{"compound": "Bi2AsS2", "space_group": "C2/m", "method": "HSE", "calculated band gap [eV]": 0.8}
{"compound": "In4AlP3Sb2", "space_group": "Imm2", "method": "HSE", "calculated band gap [eV]": 0.8}
{"compound": "Ni2Se3", "space_group": "R-3", "system": "in the V2Se3 lattice", "method": "MS-PBEl", "calculated band gap [eV]": 0.0}
{"compound": "Sr3SnS", "space_group": "Pm-3m", "method": "r²SCAN", "calculated band gap [eV]": 0.3}
{"compound": "CH3SiNO", "space_group": "Pnma", "system": "-1% biaxial strain parallel to (001)", "method": "rev-vdW-DF2", "calculated band gap [eV]": 5.9}
{"compound": "Na2Ta2Se3S", "space_group": "P3m1", "system": "+1% biaxial strain parallel to (0001)", "method": "B1WC", "calculated band gap [eV]": 1.1}
{"compound": "Ge2MnSe4", "space_group": "C2/m", "system": "moments aligned ↑↑↓", "method": "optB86b-vdW", "calculated band gap [eV]": 0.0}
{"compound": "MgLa2", "space_group": "I4/mmm", "system": "at 3 GPa", "method": "GGA-PBEsol", "calculated band gap [eV]": 0.0}
{"compound": "InSiTe3", "space_group": "P-31m", "system": "+1.5% shear, axes [11-20] and [1-100]", "method": "HSE03", "calculated band gap [eV]": 0.8}
{"compound": "MgZnGeO4", "space_group": "Cm", "system": "in the MgZnHfO4 lattice", "method": "GGA-PBEsol", "remark": "doubtful: a control may not isolate what it is meant to, or may not be quite as described", "calculated band gap [eV]": 1.2}
{"compound": "Nb2MoRu4Ag", "space_group": "P4/mmm", "method": "LDA (VWN)", "calculated band gap [eV]": 0.0}
{"compound": "Ag5Sn", "space_group": "Amm2", "method": "vdW-DF", "calculated band gap [eV]": 0.0}
{"compound": "GeBi2Te4", "space_group": "R-3m", "system": "+2% biaxial strain parallel to (10-10)", "method": "HSE", "calculated band gap [eV]": 1.1, "measured": "unstrained GeBi2Te4 (R-3m): band gap 0.2 eV (0 K)"}
{"compound": "BaYAlO4", "space_group": "Imma", "method": "PBE0", "calculated band gap [eV]": 4.5}
{"compound": "CaCoZn3", "space_group": "Pm-3m", "method": "GGA-PBEsol", "calculated band gap [eV]": 0.0}
{"compound": "RuIr3Ni4Ge4", "space_group": "P3m1", "system": "in the RuCo3Ni4Ge4 lattice", "method": "GGA-PBEsol", "calculated band gap [eV]": 0.0}
{"compound": "ScRhGa", "space_group": "Pnma", "system": "in the ScRhSi lattice", "method": "HSE", "calculated band gap [eV]": 0.0}
{"compound": "Zr2SiC", "space_group": "P63/mmc", "system": "+1% biaxial strain parallel to (0001)", "method": "AM05", "calculated band gap [eV]": 0.0}
{"compound": "Cu2InAlS2TeSe", "space_group": "P1", "method": "PBEsol+D3", "calculated band gap [eV]": 0.7}
{"compound": "Ta2V2CrRh", "space_group": "Pm", "method": "GGA-PBEsol", "calculated band gap [eV]": 0.0}
{"compound": "La2HfRh4Sn3", "space_group": "P-4m2", "method": "BEEF-vdW", "calculated band gap [eV]": 0.0}
{"compound": "InNiF3", "space_group": "Pm-3m", "method": "v2-sregTM", "calculated band gap [eV]": 1.1}
{"compound": "Al2B4N3As3", "space_group": "Amm2", "method": "HSE06+D3(BJ)", "calculated band gap [eV]": 0.9}
{"compound": "Ti2P2O9", "space_group": "P21/c", "system": "+1.6% uniaxial deformation along [010]", "method": "AM05", "calculated band gap [eV]": 3.0}
{"compound": "Y5Ti3N8", "space_group": "R-3m", "system": "+1.6% uniaxial deformation along [1-100]", "method": "HSE", "calculated band gap [eV]": 0.0}
{"compound": "Ni4Sn", "space_group": "R-3m", "system": "in the Cu4Sn lattice", "method": "PBEsol+DMFT", "calculated band gap [eV]": 0.0}
{"compound": "AgCu2Bi4", "space_group": "R-3m", "system": "at 1.5 GPa", "method": "GGA-PBEsol", "calculated band gap [eV]": 0.0}
{"compound": "GdCu2Al3", "space_group": "P6/mmm", "method": "GGA-PBEsol", "calculated band gap [eV]": 0.0}
{"compound": "In4AlAs5", "space_group": "Cm", "system": "(100) biaxial strain, ε∥ = +1.5%, ε⊥ = 0", "method": "HSE", "calculated band gap [eV]": 0.6}
{"compound": "2H-TaSe2", "space_group": "P63/mmc", "system": "uniaxial [11-20] strain of -3%, laterally clamped", "method": "HISS+SOC", "calculated band gap [eV]": 0.0, "measured": "unstrained TaSe2 (P63/mmc): band gap 0 eV (a metal, no gap)"}
{"compound": "Ca2LaInS4", "space_group": "P2/m", "method": "TM", "calculated band gap [eV]": 0.0}
{"compound": "CoAl8", "space_group": "I4/mmm", "method": "HSE12s", "calculated band gap [eV]": 0.0}